Computed values

## delafossite CuInO2 in R-3m, +2% biaxial strain in the (0001) plane
PET-OMat-S+D3(BJ) (machine-learned potential) results
ΔE vs. the undeformed cell: 6.167 meV/atom
direction-averaged in-plane stress σip (positive for tension): 3.435 GPa

## rock-salt HfC, uniaxial [001] strain of -2%
GGA-PBE results
lowest q = 0 optical phonon frequency ν_opt (minus sign if imaginary): 411.0 1/cm

## SnAuPt2 in No. 225, cell parameters taken from Ni2AuSn
GGA-PBE results
mean distance to the closest neighbouring atom: 2.688 angstrom
mean distance d_avg of the 8 nearest atoms from the Pt site: 2.688 angstrom

## HInO2 in No. 31, (001) in-plane biaxial strain of -1.2%
PET-OMat-S (machine-learned potential) results
ΔE vs. the undeformed cell: 2.040 meV/atom
direction-averaged in-plane stress σip (positive for tension): -2.658 GPa

## GeSiCSn in No. 156
DFT-LDA results
atomic volume: 16.6 Å3/atom

## CdHgSSe in R3m, -1% uniaxial strain along [0001]
MACE-MPA-0 (machine-learned potential) results
remark: without LO-TO splitting
ω_max(Γ): 240 1/cm

## TiTaO4 in No. 113
PET-OMat-S (machine-learned potential) results
bulk modulus B0: 205 GPa

## PtNiAl2 in P21, +1.6% biaxial strain in the (010) plane
MACE-MPA-0 (machine-learned potential) results
atomic volume: 13.9 Å3/atom

## CdSnCs2Cl6 in No. 123
PBEsol+D3(BJ) results
remark: doubtful: it includes the strain energy of another functional's geometry
formation enthalpy: -1.61 eV/atom

## ferroelectric LiNbO3 in R3c, -1% uniaxial strain along [11-20]
GGA-PBEsol results
c: 13.86 angstrom
theoretical density: 4.691 g/cm3
mean distance to the closest neighbouring atom: 1.910 angstrom
minimum distance from Nb to its nearest neighbors: 1.875 angstrom
longest Nb bond length in the first coordination shell: 2.135 angstrom
⟨ε⊥⟩: 0.241 %
experiment: unstrained LiNbO3 (R3c): a = 5.152, c = 13.869 Å (293 K, diffraction); unstrained LiNbO3 (trigonal 3m, R3c): density 4.64 g/cm³ (single crystal)

## YInAlN3 in P21, +3.6% shear strain between [100] and [010]
PBE0 results
calculated min. direct gap: 4.035 eV

## hexagonal close-packed Ti, uniaxial [0001] strain of +0.75%
GGA-PBEsol results
length of lattice vector a: 2.894 angstrom
c: 4.623 angstrom
theoretical density: 4.741 g/cm3
mean distance to the closest neighbouring atom: 2.852 angstrom
minimum distance from Ti to its nearest neighbors: 2.852 angstrom
longest Ti bond length in the first coordination shell: 2.894 angstrom
experiment: unstrained Ti (α, hcp, P63/mmc): a = 2.95, c = 4.683 Å; unstrained Ti (α, hexagonal close-packed, P63/mmc): density 4.51 g/cm³ (298 K)